First-principles data

[HSE] Rh4CoNi5 [C2/m] (remark: doubtful: it includes the strain energy of another functional's geometry): ΔEf = -0.13 eV/atom
[GGA-PBEsol] rhombohedral Cu-Al compound Cu7Al6 [R-3m], Co_Cu (12-fold site), substituted fraction x = 1/28: DOS within ~0.4 eV of EF = 0.319 states/eV per atom
[optB88-vdW] orthorhombic Ca-Pd-Au-Zn compound Ca8Pd3Au3Zn2 [Fmm2]: DOS within ~0.4 eV of EF = 0.496 states/eV per atom
[r²SCAN] tetragonal MnBiO4 (manganese bismuth oxide) [I41/amd], (110) surface plane, film thickness 5.1 Å: maximum site-projected spin moment = 1.520 μ_B
[r²SCAN] tetragonal Ir-Ni-Zn compound IrNi5Zn4 [P4/mmm], (110) surface plane, film thickness 7.4 Å: mean nearest-neighbour (NN) spacing = 2.459 angstrom, height difference between the highest and lowest nuclei in the film = 5.821 angstrom, shortest interatomic distance = 2.409 angstrom
[HSE] rhombohedral Ba2N (barium nitride) [R-3m], (10-11) surface plane, film thickness 6.7 Å: theoretical band gap = 0.00 eV; vs measured: bulk Ba2N (R-3m): band gap = 0 eV (metallic, no gap)
[DFT-LDA] monoclinic In2SnGeTe4 [P2/m], Si_Ge, substituted fraction x = 1/4: DOS within ~0.4 eV of EF = 0.412 states/eV per atom
[DFT-LDA] TiAl3-type Pd3In [I4/mmm] (remark: doubtful: the average over energy may be far from the value at the Fermi level itself, and can even change the other way): DOS within ~0.4 eV of EF = 0.554 states/eV per atom
[PET-MAD-S 1.6 (machine-learned potential)] trigonal KIrS2 (potassium iridium sulfide) [P-3m1] (remark: without LO-TO splitting): maximum zone-center phonon frequency (no LO-TO splitting) = 319 cm⁻¹
[r²SCAN] cubic Ca-Au-Cu compound CaAuCu4 [F-43m], v_Au^0, 24-atom supercell: DOS within ~0.4 eV of EF = 0.360 states/eV per atom
[r2SCAN+rVV10] trigonal Ti-Nb-Zn compound Ti3NbZn8 [P3m1], Ag_Zn (site 1 of 4), substituted fraction x = 1/24: DOS within ~0.4 eV of EF = 0.547 states/eV per atom, spin polarization near EF = -18.65 %, net magnetic moment of the simulation cell (spin only) = 12.85 μ_B, maximum site-projected spin moment = 1.277 μ_B
[GGA-PBEsol] Ir4PtAl5 [P4/mmm]: cell volume per atom = 13.6 A^3/atom